First-principles data

## Si3N4 [P2/m]
r²SCAN results
density: 2.98 g cm⁻³
energy relative to the most stable decomposition products: 55 meV atom⁻¹
atomisation energy per atom: 5.96 eV per atom
observed: Si3N4 (amorphous): density = 3.1 g/cm³ (298 K); Si3N4 (α, P31c): cohesive energy = 3993.2 kJ/mol

## PtTl2 [I4/mcm]
r²SCAN results
atomic volume: 22.6 A^3/atom
observed: volume = 21.58 Å³/atom (diffraction)

## pyrite-type germanium(IV) oxide, temperature: 300, bands: hse06, carriers: electrons, doping: 19
AMSET (r²SCAN's bands fitted to HSE06's, with spin-orbit coupling) results
n-type carrier mobility at 300 K computed with AMSET: 535 cm²/Vs
AMSET-calculated n-type mobility at 300 K along the axis with the second-highest mobility: 535 cm²/Vs
Fröhlich scattering fraction for electrons in the impurity-free crystal at 300 K: 92 %
intrinsic electron–polar-phonon scattering rate at 300 K: 13.4 per ps
AMSET-calculated mobility at 300 K for an electron concentration of 10¹⁹ cm⁻³: 302 cm²/Vs
electrical conductivity σ calculated with AMSET for 10¹⁹ cm⁻³ electron doping at 300 K: 483 S/cm

## Cs2Te2S [P21, no. 4]
r²SCAN+rVV10 results
enthalpy of formation: -0.96 eV per atom

## Ag2HPO4 [Pmn21]
r²SCAN results
enthalpy of formation: -1.30 eV per atom

## CsRbTi4V6O24 [R-3, no. 148]
r²SCAN+U results
enthalpy of formation: -2.69 eV per atom

## SrCaLuInTe4 [P2/m, no. 10]
r²SCAN results
enthalpy of formation: -1.51 eV per atom

## ScTiNbB6 [P6mm]
r²SCAN results
minimum over directions of the r2SCAN phonon-limited resistivity ρ at 300 K: 9.57 μΩ-cm

## Ti2Ta2PtC3 [P63/mmc, no. 194]
r²SCAN results
modulus of elasticity in shear: 134 GPa
Young's modulus: 344 GPa

## V3(BO3)2 [Pnnm, no. 58], temperature: 300
Boltzmann equation in r²SCAN+U results
average frequency-normalised phonon broadening at 300 K from r2SCAN+U Boltzmann transport calculations: 0.77 %
off-diagonal share of the phonon thermal conductivity at 300 K in an r2SCAN+U BTE calculation: 1.54 %

## CoAl2Ta3O6F12 [P-3, no. 147], non-spin-polarized
r²SCAN+rVV10 results
density: 5.72 g cm⁻³
atomisation energy per atom: 5.95 eV per atom

## CuNbMo2Se6 [Cmc21, no. 36], gap: HSE06, wavelength: 248, thickness: 500
r²SCAN results
calculated Kane energy at the minimum direct band gap: 0.02 eV

## SrW6Br6Cl8 [R-3, no. 148], temperature: 300
Boltzmann equation in the hybrid HSE06 results
orientation-averaged phonon thermal conductivity at 300 K calculated with the HSE06 hybrid functional: 0.38 W/m·K
phonon thermal conductivity κ_ph in the direction where it is lowest, from the Boltzmann equation with HSE06 at 300 K: 0.38 W/m·K
κ_L anisotropy (max/min) at 300 K from the HSE06 phonon BTE: 1.00
mean relative phonon linewidth at 300 K (BTE, HSE06): 3.10 %
coherence (tunnelling) conductivity normalised to total κ_L at 300 K (HSE06 + BTE): 29.96 %

## BaNb2Si4O14 [Cmm2, no. 35]
r²SCAN results
net magnetic moment μ: 0.00 μB/atom

## ZnBeS2 [R3m, no. 160]
r²SCAN results
enthalpy of formation: -1.05 eV per atom

## CdZn3Se4 [P21], (100) surface
r²SCAN+rVV10 results
surface energy γ: 0.49 J/m2

## K2CdGeSe4 [Pca21, no. 29]
r²SCAN+rVV10 results
modulus of elasticity in shear: 11 GPa
Young's modulus: 28 GPa

## niobium digermanide (NbGe2) [Fddd, no. 70]
r²SCAN results
density: 8.08 g cm⁻³
energy relative to the most stable decomposition products: 38 meV atom⁻¹
atomisation energy per atom: 5.01 eV per atom
total DOS at the Fermi energy: 0.34 per eV per atom
observed: NbGe2 (CrSi2 type, P6222): density = 8.2 g/cm³ (x-ray density)

## ZnGa4As4S [Imm2, no. 44]
r²SCAN results
density: 5.07 g cm⁻³
energy relative to the most stable decomposition products: 33 meV atom⁻¹
atomisation energy per atom: 3.25 eV per atom

## dilithium peroxide (Li2O2) [Pnnm, no. 58]
r²SCAN results
net magnetic moment μ: 0.00 μB/atom

## chalcopyrite-type zinc tin antimonide, temperature: 300
r²SCAN+rVV10 results
r2SCAN BTE lattice thermal conductivity along c at 300 K: 11.99 W/m·K
observed: thermal conductivity = 4.1 W/(m K) (polycrystal, 85% dense, 295 K, less the electrons' part, laser flash)

## Ta5GaSn2 [I4/mcm, no. 140], (100) slab
r²SCAN results
vacuum work function: 3.79 eV

## Ag3Ru4Te8SeCl [Pm, no. 6]
r²SCAN results
density: 7.93 g cm⁻³
energy relative to the most stable decomposition products: 90 meV atom⁻¹
atomisation energy per atom: 3.58 eV per atom
total DOS at the Fermi energy: 0.07 per eV per atom

## Zn7CoTe8 [F-43m, no. 216]
r²SCAN+rVV10 results
enthalpy of formation: -0.46 eV per atom

## Ti4ZnC3 [P63/mmc, no. 194]
r²SCAN results
calculated band gap: 0.00 eV

## (NH4)4NbW3O12 [I-4m2, no. 119]
r²SCAN results
net magnetic moment μ: 0.00 μB/atom

## BaGeTeO6 [P312, no. 149], (2-1-12) slab
r²SCAN results
surface energy γ: 0.86 J/m2

## Na2CaCrRe2B9P15 [Cm, no. 8]
HSE results
enthalpy of formation: -0.45 eV per atom

## MgCd3Ge2Te3Se3 [R3m, no. 160]
r²SCAN+rVV10 results
enthalpy of formation: -0.56 eV per atom

## KBaBi [Pnma]
optB88-vdW results
enthalpy of formation: -0.80 eV per atom

## Cu2GeO3 [Cmc21, no. 36]
GGA-PBEsol results
enthalpy of formation: -0.91 eV per atom

## Tl4Si2Te5Se [P21, no. 4], temperature: 300
r²SCAN+rVV10 results
κ_L along the highest-κ direction at 300 K (r2SCAN, BTE): 0.27 W/m·K
Tr(κ_L)/3 of the isotopically pure material at 300 K (BTE, r2SCAN functional): 0.23 W/m·K
relative weight of four-phonon processes in the scattering of heat-conducting phonons at 300 K (r2SCAN Boltzmann transport): 22.5 %
Λ_50 at 300 K (phonon BTE, r2SCAN): 10.0 nm
lattice thermal conductivity along the a axis at 300 K from the Boltzmann transport equation with r2SCAN: 0.26 W/m·K
lattice thermal conductivity along the b axis at 300 K (BTE, r2SCAN): 0.19 W/m·K